DFT results

compound; symmetry; case; theory; remark; result; experiment
PbHgS₂; P3m1, no. 156; -; GGA-PBE; -; lowest zone-center optical phonon frequency (negative if imaginary) 14.28 cm⁻¹; -
indium monosulfide; P6₃/mmc, no. 194; initially NiAs-type; optB86b-vdW; -; atomic volume 22.6 Å³/atom; InS (Pnnm): volume 23.29 Å³/atom (diffraction)
GaAlP2; P-4m2; -; LDA (VWN); -; hole effective mass mh* harmonically averaged over directions 0.253 mₑ; -
SnSSe; -; 2D slab, same cell size and shape as WSSe; GGA-PBE; doubtful; E_vac − EF 5.41 eV; -